First-principles data

Task: estimate the DFT (r2SCAN) result for rhombohedral Ag1 Ru1 in R-3m, no. 166.
Answer: atomic volume 15.2 Å³/atom

Q: What does DFT (LDA) give for tetragonal C2 Si1 Ti1 in P-4m2, no. 115 (-1.6% biaxial strain in the (110) plane)?
A: The atomic volume is 11.2 Å³/atom.

Task: estimate the DFT (LDA) result for rhombohedral Br2 Zn1 in R-3m, no. 166.
Answer: atomic volume 23.5 Å³/atom
In the lab, Br2 Zn1 (I41/acd) shows a volume of 29.42 Å³/atom (diffraction).

Q: What does WC give for 2H-Si (+1.5% shear strain between [1-100] and [11-20])?
A: The lowest optical phonon frequency at Γ (imaginary shown as negative) is 90.73 cm-1.